DFT results

| compound | symmetry | functional | volume per atom [Å³/atom] | experiment |
|---|---|---|---|---|
| hexagonal WC | P-6m2 | PET-MAD-S 1.6 (machine-learned potential) | 10.5 | volume 10.38 Å³/atom (diffraction) |
| zinc-blende tin carbide | F4̄3m | rev-vdW-DF2 | 16.3 | - |